| crystal | symmetry | measured | theory | K<sub>0</sub> [GPa] |
|---|---|---|---|---|
| UO<sub>2</sub>(SO<sub>4</sub>) | P-1, triclinic | - | r²SCAN+rVV10 | 26 |
| MgZnAs<sub>2</sub> | P2<sub>1</sub>2<sub>1</sub>2<sub>1</sub>, orthorhombic | - | r²SCAN+rVV10 | 60 |
| Sr<sub>2</sub>CaO<sub>3</sub> | Fddd, orthorhombic | - | DFT (r2SCAN) | 99 |
| CaLa<sub>2</sub>Gd<sub>2</sub>MgSi<sub>2</sub>O<sub>12</sub> | I4<sub>1</sub>/acd, tetragonal | - | DFT (r2SCAN) | 125 |
| CaCdFeGaO<sub>5</sub> | P2<sub>1</sub>2<sub>1</sub>2<sub>1</sub>, orthorhombic | - | DFT (r2SCAN) | 144 |
| MgCd3O4 | Cmmm | - | DFT (r2SCAN) | 151 |
| Sc<sub>3</sub>InS<sub>6</sub> | R3, rhombohedral | - | DFT (r2SCAN) | 86 |
| Cu<sub>6</sub>TeS<sub>2</sub> | Fd-3m, cubic | - | r²SCAN+rVV10 | 94 |
| MnFeCoSi | F-43m | - | DFT (r2SCAN) | 238 |
| ZnBeSe<sub>2</sub> | Pmc2<sub>1</sub>, orthorhombic | - | r²SCAN+rVV10 | 74 |
| ZrRhSb | Pnma, orthorhombic | - | DFT (r2SCAN) | 153 |
| Zn<sub>4</sub>Sb<sub>2</sub>Te<sub>3</sub> | P222<sub>1</sub>, orthorhombic | - | r²SCAN+rVV10 | 48 |
| MoCr3Ge4 | R3 | - | DFT-PBEsol | 175 |
| Sr<sub>2</sub>BiI | R-3m, rhombohedral | - | r²SCAN+rVV10 | 24 |
| La<sub>5</sub>Al<sub>4</sub>Br<sub>4</sub> | I4/mcm, tetragonal | - | r²SCAN+rVV10 | 53 |
| CdZn<sub>2</sub>MnN<sub>16</sub>H<sub>32</sub>Cl<sub>8</sub> | P2/m, monoclinic | - | r²SCAN+rVV10 | 30 |
| MgV<sub>4</sub>O<sub>10</sub> | P-1, triclinic | - | r²SCAN+U | 73 |
| beta-In2Se3 | R-3m | In2Se3 (beta' (monoclinic, layered), C2/m): bulk modulus = 41.7 GPa (powder, synchrotron XRD in diamond anvil cell) | DFT (r2SCAN) | 26 |
| Pt19Ag6Au5B4 | P1 | - | DFT (r2SCAN) | 197 |
| Sc<sub>17</sub>Co<sub>15</sub> | Fm-3m, cubic | - | DFT (r2SCAN) | 93 |
| Zn<sub>16</sub>GaGe<sub>15</sub>N<sub>32</sub> | P1, triclinic | - | DFT (r2SCAN) | 184 |
| Nb<sub>7</sub>SeS | C2/m, monoclinic | - | DFT (r2SCAN) | 132 |
| Li2Be7Nb2O11 | P3m1 | - | DFT (r2SCAN) | 195 |
| Hf<sub>5</sub>Ir<sub>2</sub>Cu<sub>3</sub>AlSn<sub>4</sub> | C2, monoclinic | - | DFT (r2SCAN) | 131 |
| InGaN<sub>2</sub> | P-4m2, tetragonal | - | DFT (r2SCAN) | 165 |
| TiO<sub>2</sub>(B) | - | TiO2 (rutile, P42/mnm): bulk modulus = 213.6 GPa (single crystal, 298 K, isothermal, ultrasonic) | r²SCAN+U | 198 |
| Ti4N5 | I4/m | - | DFT-PBEsol | 250 |
| IrGa | C2/m, monoclinic | - | DFT (r2SCAN) | 238 |
| LiBiSe<sub>2</sub> | R-3m, rhombohedral | - | r²SCAN+rVV10 | 43 |
| CuCoO<sub>2</sub> | P6<sub>3</sub>/mmc, hexagonal | - | r²SCAN+U | 201 |
| KPd<sub>8</sub>Se<sub>4</sub>Br<sub>8</sub> | P-4m2, tetragonal | - | DFT (r2SCAN) | 19 |
| AgMoO<sub>3</sub> | Pm-3m, cubic | - | DFT (r2SCAN) | 228 |